Calculated properties

Compound	Symmetry	System	experiment	Method	Remark	Result
Fe2OSe	R-3m	-	-	DFT-PBEsol	not the ground state	E_form -0.35 eV/atom
AgZn	P4/mmm	-	AgZn (Pm-3m): volume 15.72 Å³/atom (diffraction)	DFT-PBE	-	average volume per atom 16.1 Å3/atom
W3Mo	P2/m	-0.75% uniaxial strain along [100]	-	DFT-PBE	-	electronic DOS in a window of about ±0.2 eV centered on the Fermi energy 0.494 states/eV per atom
CoTe	P63/mmc	biaxial ε∥ = -1.5%, (0001) plane	-	r2SCAN+SOC	-	N(EF) 0.615 states/eV per atom; strain energy 5.304 meV per atom; mean in-plane stress (negative in compression) -3.364 GPa